DFT results

compound; space group; functional; result; lab value
Ga1 Sb3 Sc5; Pnma; DFT (r2SCAN); "Ga-site V_zz 7.03 ×10²¹ V/m²; quadrupole asymmetry parameter for gallium 0.14; size of the Ga NMR quadrupolar coupling C_Q 29.1 MHz; Ga NQR frequency ν_NQR (highest line) 14.6 MHz"; -
NiMnP2O7; C2; r2SCAN+U; "rate of change of the band gap with pressure 16.2 meV/GPa; theoretical bandgap volume deformation potential α_V -2.19 eV; theoretical logarithmic volume derivative of the minimum direct bandgap -2.28 eV; fractional change in magnetic moment per fractional change in volume 0.04; B 135 GPa"; -
C3 Hf4 P1; R3̄m; DFT (r2SCAN); "unscreened intraband plasma energy 4.13 eV; smallest principal value of unscreened ħω_p 1.71 eV; lowest volume plasmon energy E_p 20.83 eV; solar absorptivity of the opaque material 52 %; visible light transmittance of a 10 nm film 35 %; spectral width of the indefinite-permittivity range 0.52 eV"; -
Rb2Al2Si3S10; Fdd2; r2SCAN+rVV10; theoretical direct band gap 3.74 eV; -
As1 Co1 Te1; P2₁/c; DFT (r2SCAN); "stiffness matrix element C11 226 GPa; stiffness matrix element C12 47.0 GPa; stiffness matrix element C13 50.6 GPa; stiffness matrix element C22 267 GPa; stiffness matrix element C23 43.5 GPa; stiffness matrix element C33 238 GPa"; -
Ti5Ir4Pd; P4/mmm; DFT (r2SCAN); "shortest Ti–Ir bond length 2.66 Å; shortest Ti–Pd bond length 2.80 Å"; -
Ba1 Cu1 Ir1 Sr1; R3m; r2SCAN+rVV10; "ħω_p 2.14 eV; rms band velocity at the Fermi level 4.01 ×10⁵ m/s; electrical resistivity times electron MFP 47.1 ×10⁻¹⁶ Ω m²; lowest plasma frequency ω_p 1.90 eV; plasma frequency along the direction where it is highest 2.57 eV; resistivity–mean free path product along the best axis 35.7 ×10⁻¹⁶ Ω m²"; -
Cu1 Ni4 Ti1; F4̄3m; DFT (r2SCAN); "unscreened intraband plasma energy 3.82 eV; lowest volume plasmon energy E_p 9.83 eV; plasmonic quality factor −ε_1/ε_2 at 633 nm 0.45; solar absorptivity of the opaque material 33 %; visible light transmittance of a 10 nm film 19 %; average interband dielectric loss factor ε″ over the 800–2500 nm band 68"; -
Eu1 Ge1 Mg1; Pnma; DFT (r2SCAN); total magnetic moment per atom 2.33 μB per atom; -
NbRhPdPt; I-4m2; DFT (r2SCAN); "shear elastic modulus 104 GPa; Young's modulus E 274 GPa; Poisson ratio 0.32; ρ 13.6 g/cc; B 252 GPa; A^U 0.85"; -
Ag2 Al1 Sc2; Cmmm; DFT (r2SCAN); "mean atoms-in-molecules (AIM) charge on Sc 1.42 e; mean atoms-in-molecules (AIM) charge on Ag -1.10 e; mean atoms-in-molecules (AIM) charge on Al -0.65 e"; -
Ge1 In2 Te6; C2/c; r2SCAN+rVV10; stiffness matrix element C46 5.8 GPa; -
Al2 Cu1 Rh4 Sc1; P4/mmm; DFT (r2SCAN); "wavelength of the reflectance dip 650 nm; reflectivity at the bottom of the spectral dip 50 %"; -
Ga1 O2 P1 S2; C2; DFT (r2SCAN); "stiffness matrix element C44 26.4 GPa; stiffness matrix element C55 23.5 GPa; stiffness matrix element C66 33.2 GPa; stiffness matrix element C15 -4.0 GPa; stiffness matrix element C25 -0.6 GPa; stiffness matrix element C35 -6.7 GPa"; -
La2 N1 Ni1; Cmcm; DFT (r2SCAN); "n(La 5d) per atom summed over filled states 1.9; occupied La 5d band center relative to the Fermi level -2.28 eV; n(La 4f) per atom summed over filled states 0.2; occupied La 4f band center relative to the Fermi level -2.10 eV; n(Ni 3d) per atom summed over filled states 8.9; occupied Ni 3d band center relative to the Fermi level -1.95 eV"; -
V12MoAu3; Pmmm; DFT (r2SCAN); volume 14.3 Å3/atom; -
As1 K1 Zn1; P6₃/mmc; hybrid DFT (HSE06); theoretical energy band gap 1.24 eV; -
Hf2 N2 O1; P1; DFT (r2SCAN); "n(Hf 5d) per atom summed over filled states 1.9; mean energy of the filled hafnium 5d states measured from the valence band edge -3.43 eV; n(O 2p) per atom summed over filled states 5.0; mean energy of the filled oxygen 2p states measured from the valence band edge -4.20 eV; n(N 2p) per atom summed over filled states 4.2; mean energy of the filled nitrogen 2p states measured from the valence band edge -2.27 eV"; -
Co1 Cs3 I5; Pnma; r2SCAN+U+rVV10; "n(Cs 5p) per atom summed over filled states 6.0; mean energy of the filled cesium 5p states measured from the valence band edge -7.28 eV; n(Co 3d) per atom summed over filled states 7.4; mean energy of the filled cobalt 3d states measured from the valence band edge -3.66 eV; n(I 5p) per atom summed over filled states 5.6; mean energy of the filled iodine 5p states measured from the valence band edge -1.08 eV"; -
In1 P1 S3 Se1; P1; r2SCAN+rVV10; VB1–VB2 splitting 0.57 eV; -
Mn1 O8 P2 Sr1 Zn1; P1̄; r2SCAN+U shifted to the HSE06 gap; "lowest photon energy with direct absorption coefficient α_dir ≥ 1 μm⁻¹ 6.21 eV; theoretical absorption onset relative to the band gap 1.28 eV; lowest photon energy with direct absorption coefficient α_dir ≥ 10 μm⁻¹ 7.36 eV; linear absorption coefficient (direct transitions, 589 nm) 0.00 per μm; ideal PCE at 0.5 μm absorber thickness (direct transitions only) 0.0 %"; -
Rb2NaIrH6; Fm-3m; DFT (r2SCAN); enthalpy of formation -0.43 eV/atom; -
K2ReBr6; C2/m; r2SCAN+rVV10; volume 30.4 Å3/atom; K2ReBr6 (Fm-3m): volume = 31.65 Å³/atom (diffraction)
Li8Pb3; R-3m; DFT (r2SCAN); "spectral width of the indefinite-permittivity range 0.00 eV; average interband dielectric loss factor ε″ over the 800–2500 nm band 23"; -
Ga4 Mg1 Mn1 Se8; P4̄; r2SCAN+rVV10; "Mg-site V_zz 0.36 ×10²¹ V/m²; quadrupole asymmetry parameter for magnesium 0.00; size of the Mg NMR quadrupolar coupling C_Q 1.72 MHz; Mg NQR frequency ν_NQR (highest line) 0.516 MHz; Mn-site V_zz 1.37 ×10²¹ V/m²; quadrupole asymmetry parameter for manganese 0.01"; -
SrLaAuO3; Cmcm; hybrid DFT (HSE06); "theoretical direct band gap 3.50 eV; theoretical E_g^SOC 3.22 eV; theoretical lowest direct bandgap including spin-orbit interaction 3.38 eV"; -
Mg3NiIr2In3; P-62m; DFT (r2SCAN); "interband ε_2 at 3 eV 12; interband ε_2 at 5 eV 5.9"; -
Ba3 Mn1 O9 Sb2; P3̄m1; r2SCAN+U; "n(Sb 5p) per atom summed over filled states 1.1; mean energy of the filled antimony 5p states measured from the valence band edge -5.88 eV; n(O 2p) per atom summed over filled states 5.2; mean energy of the filled oxygen 2p states measured from the valence band edge -3.29 eV"; -
wendwilsonite (Ca₂Mg(AsO₄)₂·2H₂O); -; DFT (r2SCAN); "n(O 2p) per atom summed over filled states 5.1; mean energy of the filled oxygen 2p states measured from the valence band edge -2.10 eV"; -
P6 Sc1 Y5; C2/m; DFT (r2SCAN); "mean atoms-in-molecules (AIM) charge on Y 1.85 e; mean atoms-in-molecules (AIM) charge on Sc 1.75 e; mean atoms-in-molecules (AIM) charge on P -1.84 e"; -
La2Ge; Pnma; DFT (r2SCAN); volume 31.5 Å3/atom; -
C1 Ge2 Pu2 Tc2; C2/m; DFT (r2SCAN); Pu spin moment magnitude (with SOC) 4.39 μB; -